DFT results

| Crystal | Space group | System | Functional | Remark | Average volume per atom [A^3/atom] | experiment |
|---|---|---|---|---|---|---|
| ScNbMoGa | P4mm, No. 99 | +1% biaxial strain in the (110) plane | PET-OMat-S (machine-learned potential) | - | 18.0 | - |
| CsLiZrF6 | P312 | - | HSE | - | 19.1 | - |
| GeGa4STe6 | P-3m1, No. 164 | - | r2SCAN+rVV10 | - | 26.1 | - |
| CsMgAgS2 | Cmme | - | optPBE-vdW | - | 28.1 | - |
| NbMo2C2 | R-3m | - | PET-OMAD-S (machine-learned potential) | - | 11.8 | - |
| Ta3NbRh4In2 | Amm2 | -0.8% biaxial strain in the (010) plane | GGA-PBEsol | - | 16.5 | - |
| LaYZn2In2 | P-3m1, No. 164 | - | r²SCAN | - | 24.3 | - |
| YCuRh2C | P4/mmm, No. 123 | - | GGA-PBEsol | - | 13.9 | - |
| Sr2Ge4Sb3As | Cm, No. 8 | - | GGA-PBEsol | - | 26.4 | - |
| Ti3Si | Pm-3n, No. 223 | - | DFT-LDA | - | 14.6 | - |
| Hf4RhPd | P4/mmm, No. 123 | - | GGA-PBEsol | - | 18.5 | - |
| TaPtGa | F-43m, No. 216 | +2% uniaxial strain along [110] | GGA-PBEsol | - | 18.0 | - |
| V5Pd | Cmmm, No. 65 | -1.5% uniaxial strain along [001] | HSE | - | 13.2 | - |
| PbGe8Si3 | P3m1 | - | GGA-PBEsol | - | 23.3 | - |
| Hf2CuRh | P4/mmm, No. 123 | - | HSE | - | 17.1 | - |
| Mg2Cd3Te5 | I-4m2, No. 119 | +0.8% uniaxial strain along [100] | r²SCAN | - | 34.7 | - |
| SrS4 (strontium tetrasulfide) | P2/m, No. 10 | - | r²SCAN | - | 25.1 | - |
| LaY3Sb2Se2 | Pm, No. 6 | -1% biaxial strain in the (100) plane | GGA-PBEsol | - | 26.7 | - |
| Zr4IrCu | Cmmm, No. 65 | - | MACE-MPA-0 (machine-learned potential) | - | 19.5 | - |
| Sn2Ge2S3Se | Cm, No. 8 | - | r²SCAN | doubtful: it relaxed to a cell whose proportions differ from the given one's by over 8% | 24.3 | - |
| Ta6TiVCo4 | Amm2, No. 38 | - | r2SCAN-L | - | 15.0 | - |
| Hf2Mn | I4/mmm | - | AM05 | - | 17.1 | - |
| La3Tl3Se2STe3 | Cm, No. 8 | - | DFT-LDA | - | 31.8 | - |
| LaCo2Si2 | Fmmm, No. 69 | - | HSE | - | 15.7 | LaCo2Si2 (I4/mmm): volume = 16.27 Å³/atom (diffraction) |
| W2IrRu | Cmmm, No. 65 | - | optB88-vdW | - | 15.1 | - |
| SrBaTi2N4 | P4mm, No. 99 | - | r²SCAN | - | 15.3 | - |
| InAl2NSb2 | Cm, No. 8 | - | PET-OMat-S (machine-learned potential) | - | 23.7 | - |
| Al4GaN5 | R-3m, No. 166 | - | r²SCAN | - | 8.5 | - |
| CdPbSe2 | P4/mmm, No. 123 | - | PET-OMat-S (machine-learned potential) | - | 27.0 | - |
| Ba2AgP | R3m, No. 160 | - | SCAN | - | 38.1 | - |
| SrY2F8 | C2/m, No. 12 | -1% uniaxial strain along [001] | GGA-PBEsol | - | 13.0 | - |
| TaMoAs2 | Imm2, No. 44 | - | r²SCAN | - | 16.8 | - |